Computed values

Compound & Symmetry & System & measured & Theory & Remark & Result \\
\hline
monoclinic SnTiSe4 & #10 & two-dimensional structure, layer number N = 1 & - & PBE+D3(BJ) & - & work function 5.64 eV \\
ZrTiO4 & I-4m2 & (100) surface, 3.9 Å film & - & PBEsol & doubtful: it includes the strain energy of another functional's geometry & specific surface energy 0.65 J/m² \\
Mn2Fe3 & C2/m & (001) surface, 4.4 Å film & - & PBEsol & - & total magnetic moment per atom 2.50 μB per atom \\
hexagonal tantalum diselenide & #194 & - & - & r2SCAN+D3(BJ)-ATM+SOC & - & density of states at the Fermi level 0.758 states/eV per atom \\
monoclinic VNbTa2O10 & #6 & substitutional nitrogen on the oxygen site (site 9 of 10), 5% N-doped & - & PBEsol & - & lattice parameter a 3.878 Å; cell parameter along the b axis 3.787 Å; length of lattice vector c 12.76 Å; doped-site bond distance d_avg, averaged over the 2 nearest neighbours 1.876 Å; atomic volume change ΔΩ/Ω_0 0.173 % \\
monoclinic Ru2PS2Br & #4 & - & - & LDA & - & lattice parameter a 5.701 Å; cell parameter along the b axis 5.668 Å; length of lattice vector c 5.752 Å \\
B1 yttrium mononitride(0 0 1) surface & - & t_film = 9.7 Å & - & MACE-MPA-0+D3(BJ) (machine-learned potential) & - & specific surface energy 1.51 J/m² \\
monoclinic BiSb5Se2Te7 & #8 & two-dimensional structure, number of layers: 2 & - & rev-vdW-DF2 & - & calculated direct gap E_g,dir 0.385 eV \\
Sb2SeTe2 & R3m & sheet, 3 layers & - & HSE03 & doubtful & E_vac − E_VBM 5.28 eV \\
hexagonal AgLi3(0001) surface & #194 & t_film = 11.6 Å & - & PBEsol & - & near-Fermi-level density of states (DOS, window half-width ≈ 0.2 eV) 0.506 states/eV per atom \\
RuNiAl2 & P4mm & - & - & PBE & - & lattice parameter a 2.999 Å; length of lattice vector c 17.20 Å \\
orthorhombic YLu2N3(0 1 0) surface & #71 & t_film = 9.6 Å & - & PBE & - & E_vac − E_VBM 3.14 eV \\
Ni3Sn-type lanthanum trialuminide(0001) surface & #194 & t_film = 9.2 Å & - & WC & doubtful & near-Fermi-level density of states (DOS, window half-width ≈ 0.2 eV) 0.553 states/eV per atom \\
monoclinic PdNiPt2Ir4Si8 & #8 & - & - & PBEsol & - & ρ_calc 11.37 g/cc; mean NN distance 2.389 Å; lattice parameter a 10.81 Å; cell parameter along the b axis 6.981 Å; length of lattice vector c 8.071 Å; lattice angle β of the conventional cell 132.0 deg \\
tetragonal IrRuO4 & #113 & - & - & r²SCAN & - & lattice parameter a 4.493 Å; length of lattice vector c 6.294 Å; ρ_calc 9.338 g/cc; mean NN distance 1.953 Å; shortest nearest-neighbor distance 1.944 Å \\
monoclinic Al4Ti(1 0 0) surface & #12 & t_film = 10.9 Å & - & PBE & - & specific surface energy 1.35 J/m² \\
orthorhombic NbScSi2 & #26 & - & - & MACE-MPA-0 (machine-learned potential) & - & atomic volume 16.3 Å³ per atom \\
NbCl4 & C2/m & - & volume = 24.57 Å³/atom (diffraction) & vdW-DF-cx & - & atomic volume 23.1 Å³ per atom \\
strontium fluoride & - & (111) slab, slab thickness of about 10 Å & - & revPBE+D3(BJ) & - & calculated electronic band gap 6.56 eV \\
monoclinic SnZnHf4(0 1 0) surface & #12 & t_film = 3.6 Å & - & PBE & - & work function 3.60 eV \\
rhombohedral AlGa3InP5 & #160 & - & - & HSE06 & - & calculated direct gap E_g,dir 2.091 eV \\
orthorhombic indium monosulfide & - & - & smallest direct gap = 2.58 eV (orthorhombic, single crystal, 10 K, optical absorption) & HSE06 & - & calculated direct gap E_g,dir 2.320 eV \\
ReNa2I6 & - & two-dimensional structure & - & HSE06 & - & E_vac − E_VBM 7.01 eV \\
rhombohedral Sc4CdZnO8 & #160 & - & - & PBE & - & CBM effective mass 0.53 m_0 \\